Calculated properties

lanthanum gold arsenide (LaAuAs2) (space group P4/nmm) by DFT (PBE) -> formation enthalpy -0.81 eV atom⁻¹
iron oxide (Fe2O3) (space group R-3) by r2SCAN meta-GGA -> cell volume per atom 10.5 Å3/atom; vs observed: Fe2O3 (R-3c): volume = 10.06 Å³/atom (diffraction)
β-Ag2Te (space group P21/c), non-spin-polarized by r2SCAN+rVV10 -> B0 51 GPa; vs observed: Ag2Te (monoclinic beta-Ag2Te, P21/c): bulk modulus = 66.48 GPa (powder, 300 K, high-pressure XRD)
manganese chromium oxide (MnCrO3) (space group P-1) by r2SCAN+rVV10 -> D_calc 5.24 g/cc, decomposition energy (negative if stable) 19 meV/atom, cohesive energy Ec 5.44 eV atom⁻¹
ScBe2CN (space group P3m1) by r2SCAN+rVV10 -> formation enthalpy -0.99 eV atom⁻¹
silver oxide (AgO) (space group P42/m) by r2SCAN meta-GGA -> cell volume per atom 13.5 Å3/atom; vs observed: AgO (C2/c): volume = 13.33 Å³/atom (diffraction)
scandium cobalt silicide (Sc2CoSi2) (space group C2/m) by r2SCAN meta-GGA (remark: the magnetic order is undecided) -> largest local moment 0.65 μB, net magnetization 0.02 T, spin polarization ratio at the Fermi energy (absolute value) 29 %, energy advantage of parallel spin alignment over the best alternative arrangement 0.8 meV per magnetic atom
ZrSeS (space group P-3m1) by DD-r2SCANH with spin-orbit coupling -> calculated band-gap energy 0.88 eV; vs observed: band gap = 1.46 eV (single crystal, n-type, approximate)
intermetallic V3Re2Os2Al (space group R-3m) by r2SCAN meta-GGA -> shear modulus 159 GPa, Young modulus 405 GPa
barium beryllium oxide (Ba2Be3O5) (space group P-3c1) by r2SCAN meta-GGA -> cell volume per atom 13.7 Å3/atom
lithium chromium sulfide (LiCrS2) (space group P-3m1) by r2SCAN meta-GGA -> B0 66 GPa
chalcopyrite CuGaS2 (space group I-42d) by a fit to the RPA's screening (on r2SCAN's bands) -> screening parameter 1.30 Å⁻¹
zircon-type CaCrO4 by r2SCAN+U -> calculated band-gap energy 2.60 eV
Li5V3Te7O30 (space group P1) by r2SCAN+U -> cell volume per atom 10.6 Å3/atom
LiCo6Si4P2 (space group P6/mmm) by DFT (PBE) -> cell volume per atom 11.6 Å3/atom
LaBe2H7 (space group P1) by r2SCAN meta-GGA -> D_calc 2.99 g/cc, decomposition energy (negative if stable) 13 meV/atom, cohesive energy Ec 3.11 eV atom⁻¹